B1 potassium fluoride | DFT-PBEsol | lattice parameter along the a axis 5.299 angstrom | calculated density 2.593 g/cm3 | mean nearest-neighbour distance 2.650 angstrom | shortest interatomic distance 2.650 angstrom [measured: a = 5.34 Å (298 K), density = 2.48 g/cm³ (NaCl type, 293 K)]
Y2ScInN4 [R3m] | DFT-PBE | lattice parameter along the a axis 3.387 angstrom | unit cell dimension c 32.60 angstrom
Pt2Mo-type Ni₂V [Immm, orthorhombic], platinum substituting for nickel (Pt_Ni), Pt doping level: 25% | DFT (LDA) | lattice parameter along the a axis 2.525 angstrom | cell parameter along the b axis 3.581 angstrom | unit cell dimension c 7.653 angstrom | mean dopant–neighbour distance over the 12 closest atoms 2.543 angstrom | relative change in volume per atom 8.338 %
hexagonal titanium tantalum aluminum carbide (Ti₂TaAlC₂) [P6₃mc, hexagonal], niobium substituting for tantalum (Nb_Ta), Nb doping level: 25% | DFT-PBEsol | lattice parameter along the a axis 3.071 angstrom | unit cell dimension c 18.53 angstrom | mean dopant–neighbour distance over the 3 closest atoms 2.134 angstrom | relative change in volume per atom 0.093 %
orthorhombic Fe₂CoPt intermetallic [Cmcm, orthorhombic] | DFT-PBEsol | lattice parameter along the a axis 5.697 angstrom | cell parameter along the b axis 8.409 angstrom | unit cell dimension c 4.071 angstrom | calculated density 12.45 g/cm3 | mean nearest-neighbour distance 2.430 angstrom | shortest interatomic distance 2.386 angstrom
rhombohedral Sb₂SeTe₂ [R3m, rhombohedral] | PBE+D3(BJ) | lattice parameter along the a axis 4.193 angstrom | unit cell dimension c 29.09 angstrom | calculated density 6.498 g/cm3 | mean nearest-neighbour distance 2.953 angstrom | mean interlayer distance 9.698 angstrom
monoclinic CoGeNiSi [P2₁, monoclinic] | DFT-PBEsol | lattice parameter along the a axis 4.512 angstrom | cell parameter along the b axis 4.533 angstrom | unit cell dimension c 4.524 angstrom | calculated density 7.837 g/cm3 | mean nearest-neighbour distance 2.341 angstrom | lattice angle β of the conventional cell 90.79 °
rhombohedral BiLi₆Sb [R-3m, rhombohedral], biaxial ε_∥ = -0.5% in (0001) ∥ {111}_cubic | DFT-PBEsol | lattice parameter along the a axis 4.621 angstrom | unit cell dimension c 22.84 angstrom
monoclinic Ge₂STe [Pm, monoclinic], antimony substituting for tellurium (Sb_Te), Sb doping level: 12.5% | DFT-PBE | lattice parameter along the a axis 4.350 angstrom | cell parameter along the b axis 3.987 angstrom | unit cell dimension c 5.907 angstrom | mean dopant–neighbour distance over the 6 closest atoms 2.923 angstrom | relative change in volume per atom -1.899 %
TiNbN2 [Pmm2], Hf substituting for Nb, 1 in 8 | DFT-PBE | lattice parameter along the a axis 2.796 angstrom | cell parameter along the b axis 2.942 angstrom | unit cell dimension c 5.092 angstrom | mean dopant–neighbour distance over the 6 closest atoms 2.233 angstrom | relative change in volume per atom 0.721 %
rhombohedral gallium sesquitelluride (Ga₂Te₃) [R-3m, rhombohedral] | DFT-PBEsol | lattice parameter along the a axis 4.055 angstrom | unit cell dimension c 26.91 angstrom | calculated density 6.789 g/cm3 | mean nearest-neighbour distance 2.780 angstrom | shortest interatomic distance 2.740 angstrom [measured: Ga2Te3 (sphalerite, F-43m): density = 5.75 g/cm³]
Cd3HgS3Se [P3m1] | DFT-r2SCAN | lattice parameter along the a axis 4.220 angstrom | unit cell dimension c 13.74 angstrom
trigonal titanium tungsten molybdenum telluride (Ti₂WMoTe₈) [P3m1, trigonal] | rev-vdW-DF2 | lattice parameter along the a axis 3.617 angstrom | unit cell dimension c 27.74 angstrom
monoclinic hafnium vanadium titanium silicide (Hf₂VTiSi₄) [Pm, monoclinic], scandium substituting for vanadium (Sc_V), 1 of 4 replaced | DFT-PBEsol | lattice parameter along the a axis 5.083 angstrom | cell parameter along the b axis 3.685 angstrom | unit cell dimension c 6.639 angstrom | mean dopant–neighbour distance over the 7 closest atoms 2.703 angstrom | relative change in volume per atom 1.623 %
monoclinic nickel zinc sulfide (NiZnS₄) [P2₁/c, monoclinic] | DFT-r2SCAN | lattice parameter along the a axis 5.694 angstrom | cell parameter along the b axis 5.784 angstrom | unit cell dimension c 5.856 angstrom | calculated density 4.344 g/cm3 | mean nearest-neighbour distance 2.173 angstrom | lattice angle β of the conventional cell 90.38 °
cubic cesium rubidium hydride (CsRb₃H₄) [Pm-3m, cubic], potassium substituting for cesium (K_Cs), 1 of 4 replaced | DFT-PBEsol | lattice parameter along the a axis 5.976 angstrom | mean dopant–neighbour distance over the 6 closest atoms 2.851 angstrom | relative change in volume per atom -2.550 %